DFT results

1. wurtzite CdTe in P63mc: GLLB-SC calculated smallest direct gap 1.378 eV [measured: CdTe (P63mc): band gap = 1.47 eV (film, UV-Vis absorption)]
2. GaAl2P2As in Cm, +1% biaxial strain in the (001) plane: GFN1-xTB (tight binding) V/N 22.2 Å³/atom
3. WO3 in Pm-3m, -0.8% uniaxial strain along [001]: LDA (remark: doubtful) lowest optical phonon frequency at Γ (imaginary shown as negative) -254.5 1/cm
4. WN in P63/mmc, +3% biaxial strain in the (0001) plane: GGA-PBEsol mean density of states in a window of roughly ±0.2 eV centred on EF 0.340 states/eV per atom, total energy per atom referenced to zero strain 41.60 meV atom⁻¹, average in-plane stress (σxx + σyy)/2 (tensile > 0) 20.96 GPa
5. Cd2HgS2Se in P3m1: SevenNet-l3i5 (machine-learned potential) C44 12.84 GPa
6. NbS3SeW in P3m1: GFN1-xTB (tight binding) (remark: without LO-TO splitting) highest phonon wavenumber at q = 0 (without LO–TO splitting) 407 1/cm
7. ordered In0.25Ga0.75Se0.75S0.25 in P3m1, uniaxial strain ε = +0.5% along [0001]: PBE+D3(BJ) effective mass of electrons 0.12 m_e
8. LiMnO2 (lithium manganese dioxide) in P2/c, shear strain of +3% between the [001] and [010] directions: GGA-PBE avg. NN distance rNN 1.950 angstrom, minimum first-shell distance around Mn 1.903 angstrom, maximum first-shell bond length around manganese 1.946 angstrom
9. Cl2IPSb2, 2D sheet: rev-vdW-DF2 VBM depth below vacuum 5.13 eV
10. ZrGeO4 (zirconium orthogermanate) in P321, P = 0.5 GPa: r²SCAN lattice parameter along the a axis 5.360 angstrom, unit-cell parameter c 10.22 angstrom, ρ_calc 2.976 g/cc, avg. NN distance rNN 1.826 angstrom, avg. NN distance at the Zr site (4 neighbors) 1.953 angstrom
11. CdCu2Te4Ti in I-42m, uniaxial strain ε = -0.5% along [110]: GGA-PBE (remark: doubtful: the gap is so narrow that the bands may be inverted) effective mass of electrons 0.76 m_e
12. dhcp aluminium in P63/mmc, initialized in the P63/mmc phase: MACE-MPA-0 (machine-learned potential) V/N 16.5 Å³/atom [measured: Al (Fm-3m): volume = 16.60 Å³/atom (diffraction)]
13. TaNbSe5 in Pmm2: GGA-PBEsol effective mass of electrons 0.73 m_e
14. ordered Mg0.75Zn0.25O in Pm-3m, shear strain of +2.4% between the [001] and [110] directions: PBE+D3(BJ) total energy per atom referenced to zero strain 2.100 meV atom⁻¹, tangential stress 3.072 GPa
15. Li2TaNbO6 in R3: AM05 calculated E_gap 3.50 eV
16. cubic perovskite MoO3Pb in Pm-3m: GGA-PBEsol bulk modulus B 208 GPa
17. Be2Ge in Fm-3m: GGA-PBEsol lattice parameter along the a axis 5.334 angstrom, ρ_calc 3.969 g/cc, avg. NN distance rNN 2.309 angstrom, minimum first-shell distance around Be 2.309 angstrom, maximum first-shell bond length around beryllium 2.309 angstrom
18. 2H-CuO2Sc in P63/mmc, (0001) biaxial strain, ε = -1.6%: PET-OMat-S (machine-learned potential) total energy per atom referenced to zero strain 4.681 meV atom⁻¹, average in-plane stress (σxx + σyy)/2 (tensile > 0) -3.677 GPa
19. Mn2OSe in P-4m2, (001) biaxial strain, ε = +2%: HSEsol largest atomic spin magnetic moment 4.287 μ_B
20. Ta2O5 (ditantalum pentoxide) in Pmmn, P = 3 GPa: GGA-PBE (remark: without LO-TO splitting) highest phonon wavenumber at q = 0 (without LO–TO splitting) 996 1/cm
21. Fe2CoNi3B6 in Amm2, -2.25% biaxial strain in the (010) plane: GGA-PBEsol lattice parameter along the a axis 2.930 angstrom, cell length b 8.791 angstrom, unit-cell parameter c 7.099 angstrom, ρ_calc 7.476 g/cc, avg. NN distance rNN 1.905 angstrom, minimum first-shell distance around Co 2.034 angstrom
22. CN2Nb2Zr in I4/mmm, (110) biaxial strain, ε = +3%: MACE-MPA-0 (machine-learned potential) V/N 12.2 Å³/atom
23. ZrO2 in Pca21: r²SCAN calculated smallest direct gap 4.535 eV [measured: ZrO2 (monoclinic, P21/c): smallest direct gap = 5.3 eV (electron energy loss spectroscopy)]
24. cubic BaMoO3, (110) biaxial strain, ε = +3%: GGA-PBEsol mean density of states in a window of roughly ±0.2 eV centred on EF 0.389 states/eV per atom, total energy per atom referenced to zero strain 20.96 meV atom⁻¹, average in-plane stress (σxx + σyy)/2 (tensile > 0) 8.868 GPa
25. ordered PbS0.25Se0.75 in P4/mmm, uniaxial strain ε = -1.5% along [001]: HSE calculated smallest direct gap 0.468 eV
26. PbWO4 (lead tungsten oxide) in I41/amd: GGA-PBE orientationally averaged effective hole mass (harmonic average) 0.815 m_e, G_VRH 16.83 GPa, E_Hill 46.20 GPa, C11 98.20 GPa, C12 25.18 GPa
27. N2NbTi in P4/mmm, (110) biaxial strain, ε = +2.4%: CHGNet 0.3.0 (machine-learned potential) V/N 10.5 Å³/atom
28. TiSnS4 in P-3m1, -0.8% biaxial strain in the (0001) plane: SevenNet-0+D3(BJ) (machine-learned potential) lowest optical phonon frequency at Γ (imaginary shown as negative) 33.05 1/cm
29. K2Au2GeSe4 in Fddd: r²SCAN lowest optical phonon frequency at Γ (imaginary shown as negative) 22.30 1/cm, relative permittivity εr (electronic contribution, averaged over directions) 5.644, polarization-averaged long-wavelength refractive index 2.376
30. Al2NbNi in I-4m2, uniaxial strain ε = +2% along [100]: MACE-MPA-0 (machine-learned potential) total energy per atom referenced to zero strain 0.240 meV atom⁻¹, uniaxial stress σ (positive in tension) 0.339 GPa
31. AlB3N2P2 in Cm: GFN1-xTB (tight binding) (remark: without LO-TO splitting) highest phonon wavenumber at q = 0 (without LO–TO splitting) 879 1/cm
32. BaCuSF (barium copper sulfide fluoride) in P4/nmm: PET-MAD-S 1.6 (machine-learned potential) (remark: without LO-TO splitting) highest phonon wavenumber at q = 0 (without LO–TO splitting) 294 1/cm